## pyrite-type ZnSe₂
r²SCAN results
formation enthalpy: -0.4 eV atom⁻¹

## Re₂CaB₆ in Immm
GGA-PBE results
average volume per atom: 10 Å3/atom

## Pt₂CuLiO₆ in Cm
HSE results
theoretical Eg: 1.2 eV

## CuLuS₂ in Pnma
GGA-PBE results
net magnetic moment μ: 0.0 μB/atom

## Ga₂FeGe in P4₂/mnm
r²SCAN+rVV10 results
density ρ: 7.12 g cm⁻³
energy above the convex hull of competing phases: 109 meV atom⁻¹
cohesion energy: 3.74 eV atom⁻¹
total density of states (TDOS) at EF: 0.26 per eV per atom

## CuSbF₆ in R-3
r²SCAN results
density ρ: 4.17 g cm⁻³
energy above the convex hull of competing phases: 58 meV atom⁻¹
cohesion energy: 3.64 eV atom⁻¹
total density of states (TDOS) at EF: 0.17 per eV per atom

## CaB₂O₄ in C2/c
HSE results
theoretical direct band gap: 7.33 eV

## vacancy-ordered double perovskite HfCs₂I₆
HSEsol results
average volume per atom: 43 Å3/atom
measured: volume = 43.46 Å³/atom (diffraction)

## LuTlSe₂ in Fd-3m
HSE results
theoretical Eg: 1.8 eV

## OsLaRa₂O₆ in Fm-3m
r²SCAN results
density ρ: 8.94 g cm⁻³
cohesion energy: 5.83 eV atom⁻¹

## LaAuAl in Cmc21
r²SCAN results
formation enthalpy: -0.8 eV atom⁻¹

## CuCo₄La in P-6m2
GGA-PBE results
average volume per atom: 15 Å3/atom